Simulation summary

We ran HSE06 hybrid DFT on CaInAlSe4 in I-4, #82 (biaxially strained by +1% in the (100) plane) and found that its effective mass of electrons is 0.29 m_0.

Measurements on ScVO4 (I41/amd) find a volume of 11.79 Å³/atom (296 K, diffraction). We ran HSE06 hybrid DFT on zircon scandium vanadate and found that its atomic volume is 12 Å3/atom.

When Hf2ZrTi3Sn3 in Amm2, #38 is calculated with HSE06 hybrid DFT, the electronic DOS in a window of about ±0.2 eV centered on the Fermi energy is 0.445 states/eV per atom.

When RhCuAl4 in C2/m, #12 is calculated with WC, the electronic DOS in a window of about ±0.2 eV centered on the Fermi energy is 0.304 states/eV per atom.

When In3Ga2P2Sb3 in C2, #5 is calculated with evGW0@r²SCAN, the calculated minimum direct energy gap is 0.959 eV.

When Ba3OS2 in P-3m1, #164 (P3m1-type order, 17% pairs of dissimilar atoms) is calculated with HSE06 hybrid DFT, the atomic volume is 28 Å3/atom.

We ran DFT (PBEsol) on GdAuOSe in P4/nmm, #129 and found that its hole effective mass (harmonic mean over directions) is 0.263 m_0 and its maximum spin magnetic moment on a single atom is 6.840 μB.

We ran DFT (PBEsol) on La3Pt2O7 in I4/mmm and found that its atomic volume is 14 Å3/atom.

We ran PBEsol+DMFT on CaMnAsH in P4/nmm, #129 (pressure: 10 GPa) and found that its calculated VBM–CBM gap is 0.0 eV.

We ran HSE12s on V4ZnC2As in P-6m2, #187 (uniaxially strained by +1.5% along [11-20], zero transverse strain) and found that its calculated VBM–CBM gap is 0.0 eV.

We ran HSEsol on Nb7Ti in I4/mmm, #139 and found that its lowest optical-branch frequency at the BZ center (negative for an imaginary mode) is 107.8 cm⁻¹.

When Hf4Mo in C2/m, #12 is calculated with RPA@r²SCAN, the E − E(R-3m) is -2.60 meV per atom.

We ran PET-OMat-S (machine-learned potential) on Mn4NbGa3 in I4/mmm and found that its C44 is 94.77 GPa, its ν_H is 0.348, its polycrystalline longitudinal elastic wave velocity v_l is 5.110 km/s, its S-wave velocity of the polycrystalline material is 2.464 km/s and its Θ_D (elastic) is 347.0 K.

We ran r2SCAN meta-GGA on Mn7Pb in Fm-3m and found that its electronic DOS in a window of about ±0.2 eV centered on the Fermi energy is 0.891 states/eV per atom, its spin polarization near the Fermi level is -63.59 % and its maximum spin magnetic moment on a single atom is 3.935 μB.

When carbon ditelluride in P4_2/mnm, #136 is calculated with rVV10, the atomic volume is 35 Å3/atom.

We ran r²SCAN+rVV10 on Tl2Te5 in C2/m, #12 (remark: doubtful: it includes the strain energy of another functional's geometry) and found that its ΔE_f is -0.1 eV atom⁻¹.

We ran DFT (PBEsol) on 2H-LiTaS2 in P63/mmc (-0.5% uniaxial strain along [1-100]) and found that its hole effective mass (harmonic mean over directions) is 0.618 m_0, its energy relative to the unstrained structure is 0.277 meV per atom and its σ (uniaxial, tension positive) is -0.985 GPa.

When Ti2I5Br in Amm2, #38 (biaxially strained by +1% in the (001) plane) is calculated with rev-vdW-DF2, the atomic volume is 34 Å3/atom.

When Bi4P3Se in Pm is calculated with DFT (PBEsol), the mean distance d_avg of the 6 nearest atoms from the P site is 2.923 Å.

When EuPtAl2 in R-3m, #166 is calculated with r2SCAN meta-GGA, the atomic volume is 22 Å3/atom.

We ran SevenNet-l3i5 (machine-learned potential) on RuCu4Ni in Amm2 and found that its Hill shear modulus is 45.54 GPa, its isotropic Young's modulus in the Voigt–Reuss–Hill (VRH) scheme is 126.0 GPa, its ν_H is 0.383, its polycrystalline longitudinal elastic wave velocity v_l is 5.067 km/s, its S-wave velocity of the polycrystalline material is 2.204 km/s and its Θ_D (elastic) is 321.8 K.

We ran r2SCAN meta-GGA on WIr2 in C2/m, #12 and found that its atomic volume is 15 Å3/atom.

We ran BEEF-vdW on SiP4Se7 in P-3m1, #164 (remark: doubtful: the gap is so narrow that the bands may be crossed or inverted) and found that its calculated VBM–CBM gap is 0.1 eV.

When Ru7Al in Fm-3m is calculated with v2-sregTM, the electronic DOS in a window of about ±0.2 eV centered on the Fermi energy is 1.143 states/eV per atom.